First-principles data

rhombohedral Mg₂AlVO₆ [R3, #146] by SevenNet-l3i5 (machine-learned potential) → bulk modulus B 154 GPa
monoclinic Li₇Mg₅Ni₄Ag₂ [Cm, #8], +0.5% biaxial strain parallel to (001) by r2SCAN meta-GGA → maximum first-shell bond length around nickel 3.295 angstrom, perpendicular strain ε⊥ along the (001) normal -0.292 %
monoclinic C₁₂H₈AuN₅O₃ [C2, #5], -1.5% biaxial strain parallel to (001) by r2SCAN+D3(BJ) → V/N 11.1 Å^3/atom
trigonal SrBi₂O₆ [P3̄1m, #162], under uniaxial strain of +1% in the [112̄0] direction by DD-r2SCANH → calculated minimum direct energy gap 3.553 eV, median energy of optical transitions 9.516 eV
tetragonal Mn₂AlAu [P4/mmm, #123] by v2-sregTM → density of states within about 0.2 eV of the Fermi energy 0.661 states/eV per atom, mean Fermi velocity ⟨vF⟩ 2.879 10⁵ m/s, spin polarization near the Fermi level -57.16 %, highest spin magnetic moment among all atomic sites 2.971 μ_B
monoclinic AuHg₂GaSe₃S [Cm, #8] by DFT-LDA (remark: doubtful: it includes the strain energy of another functional's geometry) → heat of formation -0.25 eV atom⁻¹
trigonal Ga₂PAs [P3m1, #156] by r2SCAN meta-GGA → lowest optical-branch frequency at the BZ center (negative for an imaginary mode) 55.36 cm^-1
AlGa4NP4 [R3m], -1.5% biaxial strain in the (0001) plane by HSE06 hybrid DFT → V/N 17.9 Å^3/atom
rhombohedral CsPbF₃ [R3c, #161] by DFT (PBEsol) → V/N 21.7 Å^3/atom [experiment: volume 21.84 Å³/atom (diffraction)]
tetragonal Au₃PS₄ [I4̄2m, #121] by optB88-vdW → calculated electronic band gap 0.00 eV
Ba2AuSe2Br [R-3m] by DFT (PBEsol) (remark: doubtful) → reciprocal of the direction-averaged inverse hole effective mass 1.237 m0
rock-salt NaCl [Fm-3m], +1.5% biaxial strain in the (110) plane by r2SCAN meta-GGA → reciprocal of the direction-averaged inverse hole effective mass 1.400 m0, strain energy per atom 0.614 meV/atom, mean in-plane stress (negative in compression) 0.554 GPa
orthorhombic Ag₃NbSeTe₃ [Ima2, #46] by r2SCAN meta-GGA → total-energy difference E − E(ordered R3m) 2.668 meV/atom
PbGe3S4 [Pmmm] by SevenNet-0 (machine-learned potential) → V/N 21.9 Å^3/atom
tetragonal TiPdSi₂ [P4/mmm, #123], +2% biaxial strain parallel to (001) by DFT-LDA → density of states within about 0.2 eV of the Fermi energy 0.474 states/eV per atom, strain energy per atom 6.739 meV/atom, mean in-plane stress (negative in compression) 3.754 GPa
trigonal ZrV₂SnSe₈ [P3̄m1, #164], FM spin arrangement by rev-vdW-DF2 → magnetic moment per atom 0.18 μB/atom